[DFT-r2SCAN] HfTi2O6 (C2): static dielectric constant = 37.9
[DFT-PBEsol] LiNbO3-type zinc metatitanate, (0001)-plane biaxial strain: -1.5%: static dielectric constant = 33.4; vs measured: unstrained ZnTiO3 (R-3): static permittivity 20 (at 1 MHz)
[DFT-PBEsol] strontium zirconium trioxide (SrZrO3) (C2/m, No. 12): static dielectric constant = 13.6; vs measured: SrZrO3 (Pnma): static permittivity 38 (ceramic, 293 K)
[SG4] BrCaNSr (P-3m1, No. 164), lattice parameters set to SrCaNI values: static dielectric constant = 19.6
[DFT-r2SCAN] cubic spinel zinc orthogermanate (Fd-3m, No. 227): static dielectric constant = 11.8; vs measured: Zn2GeO4 (R-3): static permittivity 7.02 (polycrystal, infrared dispersion analysis)
[DFT-PBEsol] LaInS2 (P63/mmc): static dielectric constant = 30.3
[DFT-r2SCAN] RbGaBr2Cl (P-1): static dielectric constant = 5.4
[DFT-r2SCAN] K2Ca2AsP (P-4m2): static dielectric constant = 9.6